{"formula": "tetragonal Li2RaSiSe4", "sg": "I-42m", "xc": "MS0", "electron effective mass m* [m0]": 0.42}
{"formula": "rock-salt SrO", "sg": "Fm-3m", "xc": "DFT (PBEsol)", "cell volume per atom [Å³ per atom]": 16.8, "lab value": "volume 17.19 Å³/atom (298 K, diffraction)"}
{"formula": "orthorhombic Sc2S2Te", "sg": "Immm", "case": "(100) plane strained biaxially by +4.5%, remaining dimensions unchanged", "xc": "DFT (PBEsol)", "lowest optical phonon frequency at Γ (imaginary shown as negative) [1/cm]": 51.11}
{"formula": "Ba2Nb2O7", "sg": "C2/m", "case": "+1.5% uniaxial strain along [010]", "xc": "r2SCAN meta-GGA", "lowest optical phonon frequency at Γ (imaginary shown as negative) [1/cm]": 55.33, "average high-frequency dielectric constant": 3.097, "mean long-wavelength refractive index": 1.760}
{"formula": "tetragonal HfO2", "case": "ε_[001] = +1.5%, uniaxial", "xc": "DFT (PBEsol)", "remark": "without LO-TO splitting", "highest phonon wavenumber at q = 0 (without LO–TO splitting) [1/cm]": 677, "lab value": "unstrained HfO2 (P21/c): highest zone-centre phonon 773 cm⁻¹ (Raman scattering)"}
{"formula": "tetragonal ScAgSe2", "sg": "P-42_1m", "xc": "PET-OMat-S (machine-learned potential)", "E_f [eV/atom]": -1.07}
{"formula": "L12 FePd3", "case": "+4.5% biaxial strain parallel to (110)", "xc": "MEAM (force field)", "lowest optical phonon frequency at Γ (imaginary shown as negative) [1/cm]": 92.86}
{"formula": "Ti3Mo2Ge3C8", "sg": "P3m1", "xc": "r2SCAN meta-GGA", "E_f [eV/atom]": 0.18}
{"formula": "trigonal GaAu2Cu9", "sg": "P-3m1", "xc": "r2SCAN meta-GGA", "remark": "without LO-TO splitting", "highest phonon wavenumber at q = 0 (without LO–TO splitting) [1/cm]": 227}
{"formula": "orthorhombic Hf2AlSiGe", "sg": "Imm2", "xc": "DFT (PBEsol)", "N(E) within ~0.2 eV of EF [states/eV per atom]": 0.374, "G_VRH [GPa]": 79.70, "E_VRH [GPa]": 200.6, "Poisson's ratio from the Hill-averaged bulk and shear moduli": 0.258, "longitudinal sound velocity vl (polycrystalline) [km s⁻¹]": 5.066, "polycrystalline shear wave velocity [km s⁻¹]": 2.893}
{"formula": "rhombohedral Hg4ZnSe2Te3", "sg": "R3m", "case": "-2% biaxial strain parallel to (11-20)", "xc": "r2SCAN meta-GGA", "lattice constant c [angstrom]": 53.91, "volumetric mass density [g/cm³]": 7.526, "average nearest-neighbor distance [angstrom]": 2.686, "minimum distance from Hg to its nearest neighbors [angstrom]": 2.638, "longest Hg bond length in the first coordination shell [angstrom]": 2.791, "ε⊥ (normal to the (11-20) plane) [%]": 2.119}
{"formula": "Pd3Mg", "sg": "R-3m", "xc": "PET-MAD-S 1.6 (machine-learned potential)", "cell volume per atom [Å³ per atom]": 15.2}
{"formula": "hexagonal InS", "sg": "P6_3/mmc", "xc": "DFT-LDA", "lowest optical phonon frequency at Γ (imaginary shown as negative) [1/cm]": 23.64}
{"formula": "orthorhombic CdTiRuIr", "sg": "Imm2", "xc": "MACE-MPA-0 (machine-learned potential)", "cell volume per atom [Å³ per atom]": 15.7}
{"formula": "trigonal CaNa2S2", "sg": "P-3m1", "xc": "r2SCAN+rVV10", "hole eff. mass (directional harmonic avg.) [m0]": 1.458}
{"formula": "tetragonal Ta2W2Cu", "sg": "I4/mmm", "xc": "r2SCAN+rVV10", "E_f [eV/atom]": 0.06}
{"formula": "rhombohedral Zr2In2N", "sg": "R-3m", "xc": "MACE-MPA-0 (machine-learned potential)", "lowest optical phonon frequency at Γ (imaginary shown as negative) [1/cm]": 53.13}
{"formula": "Mo2S3Se", "sg": "Pm", "xc": "GFN1-xTB (tight binding)", "remark": "doubtful: it relaxed to a cell whose proportions differ from the given one's by over 8%", "cell volume per atom [Å³ per atom]": 18.2}
{"formula": "orthorhombic Ga4P3As", "sg": "Pmm2", "xc": "HSE06 hybrid DFT", "calculated lowest direct bandgap [eV]": 2.187}
{"formula": "orthorhombic CsRbNa2Ti2O6", "sg": "Amm2", "case": "ε_[100] = +1.2%, uniaxial", "xc": "PBE0-1/3", "calculated lowest direct bandgap [eV]": 6.943}
{"formula": "orthorhombic Ba2CaF6", "sg": "Immm", "xc": "DFT (PBEsol)", "electron effective mass m* [m0]": 0.51}
{"formula": "triclinic LiAgAl2Se3Te", "sg": "P1", "xc": "MN15-L", "electron effective mass m* [m0]": 0.32}
{"formula": "orthorhombic HgZn3SeS3", "sg": "Pmm2", "xc": "PET-OMat-S (machine-learned potential)", "cell volume per atom [Å³ per atom]": 22.6}
{"formula": "L1₂-ordered Pt3Ag", "case": "ε_[001] = +0.8%, uniaxial", "xc": "r2SCAN meta-GGA", "remark": "without LO-TO splitting", "highest phonon wavenumber at q = 0 (without LO–TO splitting) [1/cm]": 198}
{"formula": "orthorhombic CaPd2AsP3", "sg": "Imm2", "case": "(001) plane strained biaxially by +2.4%, remaining dimensions unchanged", "xc": "PET-OMat-S (machine-learned potential)", "E(ε) − E(0) [meV/atom]": 13.06, "half-trace of the in-plane stress tensor (compression negative) [GPa]": 4.033}
{"formula": "orthorhombic TiSiO4", "sg": "Cmmm", "xc": "rMS-RPBEl", "hole eff. mass (directional harmonic avg.) [m0]": 1.836}
{"formula": "monoclinic Ni5Sn", "sg": "C2/m", "xc": "HSE06 hybrid DFT", "E_f [eV/atom]": 0.02}
{"formula": "rhombohedral Ga2Sc3N5", "sg": "R3m", "xc": "r2SCAN+D3(BJ)-ATM", "hole eff. mass (directional harmonic avg.) [m0]": 0.799}
{"formula": "tetragonal Ag8Al", "sg": "I4/mmm", "case": "+1.5% biaxial strain parallel to (110)", "xc": "SevenNet-l3i5 (machine-learned potential)", "lowest optical phonon frequency at Γ (imaginary shown as negative) [1/cm]": 70.55}
{"formula": "orthorhombic TaPt2", "sg": "Cmcm", "case": "under +4.5% shear between [001] and [100]", "xc": "r2SCAN meta-GGA", "N(E) within ~0.2 eV of EF [states/eV per atom]": 0.357, "E(ε) − E(0) [meV/atom]": 9.952, "shear component of the stress tensor [GPa]": 4.471}
{"formula": "tetragonal Sc2WMo", "sg": "P4mm", "xc": "HSE06 hybrid DFT", "calculated Eg [eV]": 0.00}
{"formula": "hexagonal LiIBr2", "sg": "P6_3/mmc", "xc": "rSCAN", "calculated lowest direct bandgap [eV]": 0.954}